Simulation summary

ZrSc₂Cd (P4/mmm, no. 123) (+2.25% biaxial strain in the (001) plane, other dimensions held) was studied in WC, where its average DOS within approximately ±0.2 eV of the Fermi level equals 1.083 states/eV per atom and its Fermi velocity averaged over the Fermi surface equals 2.272 10⁵ m/s.

Within PBEsol, Pd₂AgCo₃Sb₆ (R3̄, no. 148) is found to have an average volume per atom of 18.5 A^3/atom.

ordered GaI₀.₅Br₀.₅ (C2/m, no. 12) (-2.4% biaxial strain in the (001) plane, other dimensions held) was studied in PET-MAD-S 1.6+D3(BJ) (machine-learned potential), where its strain-induced change in total energy equals 7.415 meV per atom and its average of the two in-plane principal stresses (tension taken as positive) equals -1.541 GPa.

Within HSE06+D3, CH4N2Se (Pmc21) is found to have a lattice parameter a of 8.745 Å, a lattice constant b of 5.698 Å, a density of 2.127 g/cm3, an average nearest-neighbor distance of 1.160 Å, a shortest bond length from H to its first coordination sphere of 1.012 Å and a longest H–X distance (X = first-shell neighbor) of 1.017 Å.

Cd₂Mg₂CsAs₃ (P4̄m2, no. 115) was studied in PET-MAD-S 1.6+D3(BJ) (machine-learned potential) (remark: without LO-TO splitting), where its highest Γ-point phonon frequency equals 271 cm-1.

In the lab, BaB2O4 (R3c) shows a volume of 13.75 Å³/atom (98 K, diffraction). Within PET-OMat-S (machine-learned potential), BaB₂O₄ (barium borate) (R3c, no. 161) is found to have an average volume per atom of 14.4 A^3/atom.

When SnMn3 (P63/mmc) is measured, the ordered moment is 3 μB (for Mn, by neutron diffraction). Within PBEsol, SnMn₃ (P6₃/mmc, no. 194) is found to have an average DOS within approximately ±0.2 eV of the Fermi level of 1.042 states/eV per atom, a spin polarization near EF of 23.21 % and a largest local magnetic moment (spin contribution) of 1.660 μB.

Cu₂BaSiTe₄ (I222, no. 23) was studied in PET-OMat-S (machine-learned potential), where its E_f equals -0.47 eV per atom.

Within HSE12, Cu₂Au₃ (R3̄m, no. 166) is found to have an average DOS within approximately ±0.2 eV of the Fermi level of 0.216 states/eV per atom.

ZnHf₂C (P6₃/mmc, no. 194) was studied in PET-OMat-S (machine-learned potential), where its softest optical mode frequency at q = 0 (negative if unstable) equals 35.61 cm-1.

SiCl₄ (tetrachlorosilane) (I4̄3m, no. 217) (at 0.5 GPa) was studied in r²SCAN+D3(BJ), where its average volume per atom equals 30.4 A^3/atom.

Within PET-OMat-S (machine-learned potential), Al₅NbTi₂ (I4/mmm, no. 139) (+2.25% shear strain between [100] and [001]) is found to have a strain-induced change in total energy of 2.508 meV per atom and a shearing stress (τ) of 2.205 GPa.